Calculations on Mn5CdSe (P4/mmm, No. 123) (-0.8% biaxial strain parallel to (001)) with DFT (PBEsol) yield a volume of 14.1 Å³ per atom.

Calculations on calcium subnitride (Ca2N) (R-3m, No. 166) (pressurized to 1.5 GPa) with DFT (PBE) yield a lattice constant a of 3.574 Å, a lattice constant c of 18.82 Å, a density of 2.254 g/cm³, a mean distance to the nearest neighbour of 2.414 Å, a shortest distance from Ca to its first shell of neighbours of 2.414 Å and a longest distance from Ca to its first shell of neighbours of 2.414 Å. In the lab, Ca2N (R-3m) at ambient pressure shows a = 3.62 Å.